Compound; Symmetry; Theory; Result; measured
Co3RuSi8; C2/m; DFT (PBEsol); calculated band gap 0.00 eV; -
α-cristobalite O2Si; P41212; DFT (PBE); atomic volume 15.3 A^3/atom; volume = 14.35 Å³/atom (diffraction)
CdMg3O4; P-4m2; PET-OMat-S (machine-learned potential); incompressibility 108 GPa; -
AsB2Ga2N3; Pmm2; optB88-vdW; calculated lowest direct band-gap energy E_dir 1.188 eV; -